YNdB2N4 (C2)
functional: r2SCAN meta-GGA
cell volume per atom: 11.7 Å³ per atom

IrBa3C (Pmmm)
functional: r2SCAN meta-GGA
cell volume per atom: 39.3 Å³ per atom

ordered W0.5Mo0.5O3 (P21)
functional: r2SCAN meta-GGA
cell volume per atom: 13.3 Å³ per atom

bismuth oxide (Bi2O3) (Pa-3), NSP calculation
functional: HSE06 hybrid DFT
cell volume per atom: 18.8 Å³ per atom
experiment: Bi2O3 (P-421c): volume 16.91 Å³/atom (diffraction)

barium ruthenate (BaRuO3) (P21/m)
functional: r2SCAN meta-GGA
cell volume per atom: 14.7 Å³ per atom
experiment: BaRuO3 (R-3m): volume 13.78 Å³/atom (diffraction)

Pd5Ge3 (C2/c)
functional: r2SCAN meta-GGA
cell volume per atom: 15.5 Å³ per atom

MnCsN2 (Fd-3m)
functional: r2SCAN meta-GGA
cell volume per atom: 16.4 Å³ per atom

Al8Ga7InMnMg7O32 (P1)
functional: r2SCAN meta-GGA
cell volume per atom: 9.8 Å³ per atom

ordered Mg0.2Zn0.8O (P42/m)
functional: r2SCAN+rVV10
cell volume per atom: 12.2 Å³ per atom

GaSc2CuO5 (P-6m2)
functional: r2SCAN meta-GGA
cell volume per atom: 11.8 Å³ per atom

MgRhIr2O8 (Immm)
functional: r2SCAN meta-GGA
cell volume per atom: 10.6 Å³ per atom

CuReO4 (Fd-3m)
functional: r2SCAN+U+rVV10
cell volume per atom: 13.4 Å³ per atom